Simulation summary

Os2AuBe3 (P4/mmm); r2SCAN; bulk modulus K 206 GPa
double perovskite Ba2MnMoO6; r2SCAN+U with independent particles and r2SCAN+U's gap, where absorption reaches 1 per μm; absorption onset (α = 1 μm⁻¹) 1.83 eV
ZrTaN (P4/nmm); PBEsol; bulk modulus K 230 GPa
GdSbTe3 (R3m); HSE06; calculated minimum vertical gap between the valence and conduction bands 1.10 eV; calculated SOC-corrected band gap 0.61 eV
ZnSiO3 (Cmme); HSE06; total magnetic moment per atom 0.00 Bohr magnetons per atom
β-HfMo2O8 (C2/c); HSE06; largest principal value of the lattice thermal conductivity tensor at room temperature (HSE06, phonon BTE) 3.03 W/(m K)
α-WB(1 0 5) surface; r2SCAN; WF 4.96 eV
Ag2Ga2Te3Se(3 0 -1) surface (C2); r2SCAN+rVV10; surface energy 0.44 J m-2
Y3NbO(1 1 0) surface (Pm-3m); r2SCAN+rVV10; surface energy 1.52 J m-2
MgRuSn4 (I4/mcm); r2SCAN; average volume per atom 21.7 A^3/atom; vs lab value: volume = 21.21 Å³/atom (diffraction)
Li2SnGeS4 (I-42m); G0W0 from r2SCAN, with spin-orbit coupling where it matters, averaged at 300 K, over all directions; average hole effective mass (G0W0) 0.748 m₀
AgGe3Te4 (Pm); r2SCAN+rVV10; bulk modulus K 46 GPa
Al4Se3S2 (C2/m); r2SCAN+rVV10; average volume per atom 19.4 A^3/atom
Sr6CdHf(BO3)6 (R-3); r2SCANh; average volume per atom 12.5 A^3/atom
Ga2Te5 (I4/m); HSE06; calculated band gap E_g 1.51 eV; vs lab value: Ga2Te5 (I4/m): smallest direct gap = 1.36 eV (film, optical absorption corrected for scattering)
LiTaTeO6 (R3); r2SCAN; density ρ 6.71 g/cm^3; E_hull (compound itself excluded from the hull) -18 meV/atom; cohesive energy per atom 5.29 eV/atom
RbPrTe4 (P4/nbm), (113) surface; r2SCAN+rVV10; surface energy 0.48 J m-2
B20 RuSi; HSE06 with spin-orbit coupling where it matters, over all directions; effective mass of electrons 1.65 m₀
Re3Ni4 (I4/mmm); r2SCAN; bulk modulus K 297 GPa
ordered Sc2Te0.5S2.5 (C2/m); Boltzmann equation in r2SCAN (remark: without scattering by electrons); r2SCAN anisotropy ratio (max/min) of the lattice thermal conductivity κ_L at room temperature 3.11; lattice thermal conductivity along the least conductive direction at room temperature (r2SCAN) 2.19 W/(m K); r2SCAN BTE lattice thermal conductivity at room temperature, averaged over x, y and z 4.26 W/(m K)
Li2CeAs2 (P-3m1); r2SCAN; κ_L along a at room temperature (BTE, r2SCAN) 13.87 W/(m K); component of the lattice thermal conductivity tensor along b at room temperature (DFT-r2SCAN, BTE) 13.87 W/(m K); r2SCAN BTE lattice thermal conductivity along c at room temperature 7.04 W/(m K); phonon mean free path at which the normalized cumulative κ_L reaches 0.5 (BTE with r2SCAN, T = 300 K) 61.3 nm; isotopically pure average lattice thermal conductivity at room temperature (r2SCAN, BTE) 11.66 W/(m K); four-phonon scattering fraction for heat-carrying modes at room temperature from the Boltzmann transport equation with r2SCAN 10.1 %
π-ErBO3; r2SCAN (remark: 4f moments left out); total magnetic moment per atom 0.00 Bohr magnetons per atom
In3SnI5 (P212121); HSE06 with spin-orbit coupling where it matters, at 300 K; HSE06 electron DOS mass 1.72 m₀
BaInSb (Pnma); r2SCAN+rVV10; modulus of rigidity 18 GPa; Young's modulus 46 GPa